DFT results

Formula	Space group	System	Functional	Remark	Result	measured
CuCoS2	P63/mmc	-	hybrid DFT (HSE06)	-	computed minimum direct energy gap 2.203 eV	-
beta-lithium orthotantalate	C2/c	-1% uniaxial strain along [100]	BEEF-vdW	-	computed minimum direct energy gap 4.816 eV	unstrained Li3TaO4 (C2/c): smallest direct gap 4.85 eV (diffuse reflectance)
tetragonal potassium niobate	-	-1% biaxial strain in the (110) plane	hybrid DFT (HSE06)	-	computed minimum direct energy gap 3.836 eV; E_strained − E_unstrained 2.166 meV atom⁻¹; mean in-plane normal stress in the tension-positive convention -2.363 GPa	-
Sr4TiGeO8	Cmmm	on the lattice of Sr4SiGeO8	DFT (r2SCAN)	-	computed minimum direct energy gap 3.635 eV	-
SrPbTe2	P4/mmm	-	hybrid DFT (HSE06)	-	computed minimum direct energy gap 1.521 eV	-
LaAg3Sb2	P-3m1	+1.12% shear strain between [1-100] and [11-20]	SCAN0	-	computed minimum direct energy gap 1.664 eV	-
germane (GeH4)	C2/c	-	RS-DDH	-	computed minimum direct energy gap 3.058 eV; median energy of optical transitions 6.798 eV	-
aluminum tetraoxycarbide (Al4CO4)	Cmc2_1	-1% uniaxial strain along [100]	hybrid DFT (HSE06)	-	computed minimum direct energy gap 5.374 eV; median energy of optical transitions 10.93 eV; E_strained − E_unstrained 0.931 meV atom⁻¹; longitudinal stress in uniaxial tension (+) or compression (−) -2.329 GPa	-
PtS2Cl6	P-1	-	B3PW91	-	computed minimum direct energy gap 3.438 eV	-
CsZnCoH6	P312	at 3 GPa	GLLB-SC	-	computed minimum direct energy gap 3.581 eV	-
ZrSnS4	P-4m2	-2% uniaxial strain along [001]	hybrid DFT (HSE06)	-	computed minimum direct energy gap 1.868 eV; E_strained − E_unstrained 1.531 meV atom⁻¹; longitudinal stress in uniaxial tension (+) or compression (−) -0.974 GPa	-
ScGe2SbTe5	P3m1	-	DFT (LDA)	-	computed minimum direct energy gap 0.483 eV	-
AlSiO3	P-31m	+1.5% biaxial strain in the (0001) plane, other dimensions held	GLLB-SC	doubtful: the result may have an error that comes from the set-up or the analysis	computed minimum direct energy gap 8.089 eV	-
C8H8Br4	P2_1/c	+0.75% biaxial strain in the (001) plane	rVV10	-	computed minimum direct energy gap 2.962 eV	-
CsRbK2Ca4Bi4	I4mm	-	vdW-DF2	-	computed minimum direct energy gap 0.975 eV	-
Ba2GeO2S2	P21/m	-	GW (G0W0 from r2SCAN)	-	computed minimum direct energy gap 4.811 eV	-